First-principles data

B3LYP run on AuGaTe2 (I-42d) finished: volume = 32.0 Å³/atom
PBEsol+SOC run on Y2Ge2O7 (C2/m), +2% (001) biaxial strain finished: volume = 14.2 Å³/atom [measured: unstrained Y2Ge2O7 (P41212): volume = 13.02 Å³/atom (diffraction)]
HSE06 run on WAl (Fd-3m) finished: volume = 15.0 Å³/atom
r2SCAN+D3(BJ) run on In3GaGe4O14 (R-3m) finished: volume = 10.2 Å³/atom